Simulation summary

tin(IV) oxide (No. 154), at p = 16 GPa / r2SCAN meta-GGA / atomic volume: 11.0 Å³/atom [experiment: SnO2 (P42/mnm) at ambient pressure: volume 11.92 Å³/atom (diffraction)]
tetragonal BaO2 (I4/mmm), -1% uniaxial strain along [100] / WC / atomic volume: 16.2 Å³/atom [experiment: unstrained BaO2 (I4/mmm): volume 16.33 Å³/atom (diffraction)]
SnPbCs2Br2Cl4 (No. 139) / PET-MAD-S 1.6 (machine-learned potential) / atomic volume: 37.2 Å³/atom
NiPtSi3 (No. 62) / DFT (PBE) / atomic volume: 14.6 Å³/atom
Ti2CS2 (No. 139) / PBE+D3(BJ) / atomic volume: 16.6 Å³/atom
SnScSe2I (No. 119) / DFT (PBE) / atomic volume: 34.2 Å³/atom
Nb3YC3 (No. 187), biaxially strained by -1.5% in the (0001) plane / DFT (PBE) / atomic volume: 16.0 Å³/atom
MoWN2 (No. 164), ε_[0001] = +1.5%, uniaxial / DFT (PBE) / atomic volume: 10.2 Å³/atom
cubic Sb2Pb2O7, ε_[110] = -2%, uniaxial / PET-OMAD-S (machine-learned potential) / atomic volume: 14.0 Å³/atom [experiment: unstrained Sb2Pb2O7 (Fd-3m): volume 12.78 Å³/atom (diffraction)]
InGaPSb (P2221) / DFT (PBE) / atomic volume: 28.1 Å³/atom
AlGa5N6 (No. 8), biaxially strained by -0.8% in the (001) plane / PET-OMAD-S (machine-learned potential) / atomic volume: 11.1 Å³/atom
HfZrN2 (No. 59) / PET-OMat-S (machine-learned potential) / atomic volume: 11.9 Å³/atom
Al3Ag2 (No. 164) / PET-OMat-S (machine-learned potential) / atomic volume: 18.3 Å³/atom
NiPtCo (No. 156) / SevenNet-0 (machine-learned potential) / atomic volume: 12.7 Å³/atom
B2 TiPt (Pm-3m), at 9 GPa / r2SCAN meta-GGA / atomic volume: 15.2 Å³/atom [experiment: TiPt (Pm-3m) at ambient pressure: volume 16.26 Å³/atom (diffraction)]
GaInSe2 (No. 156) / DFT-LDA / atomic volume: 25.5 Å³/atom
copper monoxide (No. 131), biaxially strained by -1.5% in the (001) plane / vdW-DF-cx / atomic volume: 10.7 Å³/atom [experiment: unstrained CuO (C2/c): volume 9.85 Å³/atom (diffraction)]
paraelectric lithium metatantalate, at p = 4 GPa / PET-MAD-S 1.6 (machine-learned potential) / atomic volume: 10.3 Å³/atom [experiment: LiTaO3 (R3c) at ambient pressure: volume 10.57 Å³/atom (293 K, diffraction)]
Pt3Zr2Ba2O8 (No. 139) / PET-OMat-S (machine-learned potential) / atomic volume: 16.2 Å³/atom
LuCu5 (F-43m), -2% biaxial strain in the (001) plane / DFT (PBEsol) / atomic volume: 13.4 Å³/atom
GaCo3Fe2 (No. 123), biaxially strained by +1.5% in the (100) plane / DFT (PBEsol) / atomic volume: 11.3 Å³/atom
Zn2SSe (No. 156) / PET-OMat-S (machine-learned potential) / atomic volume: 21.9 Å³/atom
CsCl-type cobalt monosilicide, biaxially strained by +2.4% in the (111) plane / PET-OMat-S (machine-learned potential) / atomic volume: 11.1 Å³/atom
diniobium pentoxide (No. 25), biaxially strained by +3% in the (001) plane / PET-MAD-S 1.6 (machine-learned potential) / atomic volume: 12.9 Å³/atom [experiment: unstrained Nb2O5 (C2/c): volume 11.91 Å³/atom (diffraction)]